Simulation summary

Formula & Space group & System & Method & Remark & Result & measured \\
\hline
HgBe$_{3}$Te$_{4}$ & #115 & - & r2SCAN+rVV10 & - & density 6.08 g/cm³; energy above competing phases 41 meV/atom; cohesive energy 3.15 eV/atom & - \\
copper(I) perrhenate & #13 & - & r²SCAN & - & bulk modulus 104 GPa & CuReO4 (I41cd): bulk modulus = 26 GPa (295 K, synchrotron X-ray diffraction in a diamond anvil cell with helium) \\
Hf$_{5}$ZrN$_{3}$ & #12 & - & r²SCAN & - & volume 15 Å³ per atom & - \\
Cu2CdGe3S8 & C2 & - & r²SCAN & - & energy of formation -0.4 eV per atom & - \\
Ac$_{3}$Te$_{2}$Se$_{2}$ & #199 & - & r2SCAN+rVV10 & - & calculated band gap 0.0 eV & - \\
kotoite-type cadmium orthoborate & - & - & r²SCAN & - & density 5.83 g/cm³; energy above competing phases -11 meV/atom; cohesive energy 4.89 eV/atom & - \\
Ga38As33 & P31m & (10-10) surface & RPBE & relaxed again to a volume 9% larger than its try's & adsorption energy of H by RPBE -0.20 eV & - \\
SrLaCu4 & P6/mmm & - & r²SCAN & - & energy of formation -0.1 eV per atom & - \\
Ru$_{7}$Cu(0001) surface & #164 & - & r²SCAN & - & surface energy 1.6 J/m² & - \\
CoFe$_{3}$N$_{4}$ & #215 & - & r²SCAN & - & energy of formation -0.1 eV per atom & - \\
AsS$_{3}$ & #150 & - & r2SCAN+rVV10, without spin-orbit coupling, at 300 K & - & density-of-states mass of the electrons 5.92 mₑ; density-of-states mass of the holes 1.26 mₑ & - \\
orthorhombic silicon monophosphide & - & - & r2SCAN+rVV10 & - & energy of formation -0.2 eV per atom & formation enthalpy = -15 kcal/mol \\
VMo$_{3}$C$_{3}$ & #221 & - & r²SCAN & - & net moment 0.0 μB per atom & - \\
Ag3InSb2S6 & R3 & - & HSE & - & calculated least direct gap 2.05 eV & - \\
BaPt$_{2}$In$_{2}$ & #139 & - & r²SCAN & - & shear modulus 20 GPa; Young's modulus 55 GPa & - \\
CsRe8Te8Se8Cl31 & P1 & - & HSE06+D3 & - & calculated band gap 1.8 eV & - \\